formula, symmetry, method, remark, magnetization M [μB/atom], observed
RaNb2O6, "Pbam, orthorhombic", r2SCAN meta-GGA, -, 0.00, -
Ta2ZnB, "P63/mmc, hexagonal", r2SCAN meta-GGA, -, 0.00, -
La4O4Se3, "Amm2, orthorhombic", optB86b-vdW, -, 0.00, -
Na6Mo10O33, "P-1, triclinic", r2SCAN0, -, 0.00, -
La2Ni3IrGe4, "P4mm, tetragonal", r2SCAN meta-GGA, -, 0.00, -
Ba4Ti3O10, "Fmm2, orthorhombic", HSE06 hybrid DFT, -, 0.00, -
LuMn2Si2, "I4/mmm, tetragonal", r2SCAN meta-GGA, -, 0.00, -
ZrNb3C4, "Pm-3m, cubic", r2SCAN meta-GGA, -, 0.00, -
shandite-type Co3Sn2S2, -, r2SCAN meta-GGA, the magnetic order is undecided, 0.14, "saturation moment per atom 0.1314 μB (single crystal, magnetisation)"
Cu3AsSe3S, "Cm, monoclinic", r2SCAN meta-GGA, -, 0.00, -
BiHg4S2Cl5, "P21, monoclinic", r2SCAN+rVV10, -, 0.00, -
CsScP2S7, "C2, monoclinic", HSEsol, -, 0.00, -